At the AM05 level, Ga on the In site (site 2 of 4) in In₇As₄Sb₃ in P1 (1 in 14) (remark: doubtful: it includes the strain energy of another functional's geometry) shows a substitution energy of -0.03 eV.

At the DFT-PBEsol level, an α-quartz silicon(IV) oxide(0001) slab (5.5 Å film) shows an ionization potential of 8.27 eV. Experiment gives SiO2 (amorphous) an ionisation energy of 9.4 eV.

At the Stillinger-Weber (force field) level, ordered Hg₀.₅Zn₀.₅Se in P3m1 (remark: without LO-TO splitting) shows a highest zone-center phonon frequency of 317 cm⁻¹.

At the DFT-PBEsol level, TlSe-type thallium indium sulfide shows a volume of 24.8 Å³ per atom. Experimentally, TlInS2 (P63/mmc) has a volume of 23.63 Å³/atom (diffraction).